SrSc2SiO6 (space group C2)
functional: DFT (r2SCAN)
E_form: -3.49 eV atom⁻¹

MnCr5N3 (space group Cm)
functional: DFT (r2SCAN)
net magnetization: 0.00 μ_B/atom

Ba2SrIrO6 (space group C2/m)
functional: hybrid DFT (HSE06)
calculated minimum direct band gap: 2.00 eV

VW2 (space group P-3m1)
functional: DFT (r2SCAN)
E_form: -0.10 eV atom⁻¹

Sc3Ru4Zn5 (space group P-3m1), (01-14) face
functional: DFT (r2SCAN)
vacuum work function: 4.09 eV

NiHf2O6 (space group P2_12_12_1)
functional: r2SCAN+U
atomic volume: 11.1 A^3/atom

VCuSi2 (space group I-4m2)
functional: DFT (r2SCAN)
atomic volume: 12.2 A^3/atom

Zn3Fe2GeS8 (space group Pc), (120) surface
functional: DFT (r2SCAN)
remark: perhaps lowered by a distortion
surface energy: 0.57 J/m²

CrMnAlC (space group Pmma), (101) surface
functional: DFT (r2SCAN)
surface energy: 1.98 J/m²

MnAuSi2 (space group P21/m)
functional: DFT (r2SCAN)
E_form: -0.04 eV atom⁻¹

BaGe2O4 (space group R-3)
functional: DFT (r2SCAN)
E_form: -2.05 eV atom⁻¹

Ca2MgO3 (space group P2/m)
functional: DFT (r2SCAN)
crystallographic density Dx: 3.21 g/cc
energy relative to competing phases: 92 meV per atom
E_coh per atom: 5.44 eV atom⁻¹

antifluorite magnesium methanide
functional: DFT (r2SCAN)
atomic volume: 13.3 A^3/atom

RbTiTe2 (space group R-3m)
functional: DFT (r2SCAN)
crystallographic density Dx: 5.01 g/cc
energy relative to competing phases: 49 meV per atom
E_coh per atom: 3.51 eV atom⁻¹
total DOS at the Fermi energy: 0.40 per eV per atom

Ni2CuSi2 (space group R-3m)
functional: DFT (r2SCAN)
calculated VBM–CBM gap: 0.00 eV

Ni3TiO5 (space group P63/mmc)
functional: r2SCAN+U
crystallographic density Dx: 4.97 g/cc
energy relative to competing phases: 341 meV per atom

LaCo4Ge6 (space group I-42m)
functional: DFT (r2SCAN)
net magnetization: 0.00 μ_B/atom

Ti4C (space group Pmn2_1)
functional: DFT (r2SCAN)
crystallographic density Dx: 4.53 g/cc
energy relative to competing phases: 37 meV per atom
E_coh per atom: 5.68 eV atom⁻¹
total DOS at the Fermi energy: 0.77 per eV per atom

TiGe5 (space group Pmma)
functional: DFT (r2SCAN)
net magnetization: 0.00 μ_B/atom

PdTa2O7 (space group C2/c)
functional: r2SCAN+rVV10
net magnetization: 0.00 μ_B/atom

B20 manganese monogermanide
functional: DFT (r2SCAN)
net magnetization: 0.00 μ_B/atom
expt.: saturation moment per atom = 1 μB (cubic B20 (FeSi type), ceramic, high-field magnetisation)

Tc2ZnSi3 (space group C2)
functional: DFT (r2SCAN)
bulk elastic modulus: 220 GPa

SrNbVO6 (space group C2/c)
functional: DFT (r2SCAN)
crystallographic density Dx: 4.25 g/cc
energy relative to competing phases: 9 meV per atom
E_coh per atom: 6.30 eV atom⁻¹

V2WMo (space group F-43m)
functional: PBEsol+DMFT at 600 K with a fixed double counting
smaller of the magnetic-ion shares of the valence and conduction band edge states in DMFT, taken as 0 when no gap exists or a wide band sets it: 0.00 %